Calculated properties

Calculations on HfNi2Ru2Ti2Zr (space group #115) with PBEsol yield a lowest zone-centre optic mode frequency (negative when imaginary) of 70.78 cm⁻¹.
With rigid-ion Morse (force field), we obtain for theta-alumina (space group #12) (+3.6% [100] uniaxial strain) an energy relative to the unstrained structure of 5.418 meV per atom and a uniaxial tensile stress (negative in compression) of 5.674 GPa.
In experiments on SbCl5 (P63/mmc) at ambient pressure, the volume is 31.50 Å³/atom (diffraction). Calculations on SbCl5 (space group P63/mmc) (at 1 GPa) with HSE06+D3 yield a volume per atom of 30 Å3/atom.
Calculations on Pt3S8Sn (space group #12) ((100) biaxial strain, ε = +2.4%) with GLLB-SC yield a computed Eg^dir of 1.230 eV.
Calculations on Cd2HgS3 (space group #139) with r²SCAN yield a DOS within ~0.2 eV of EF of 0.157 states/eV per atom.
With HSE06, we obtain for LaO8Ta2Y (space group #3) a computed band gap Eg of 5.6 eV.
Calculations on Au4Ga3Pb3 (space group #156) with PET-OMAD-S (machine-learned potential) yield a G_Hill of 12.81 GPa, an E_VRH of 36.24 GPa, a single-crystal elastic constant C11 of 85.66 GPa, a single-crystal elastic constant C12 of 63.26 GPa, a single-crystal elastic constant C13 of 61.28 GPa and a single-crystal elastic constant C33 of 94.15 GPa.
Calculations on AgMgTe4Zn2 (space group #40) with r2SCAN+SOC yield a volume per atom of 31 Å3/atom.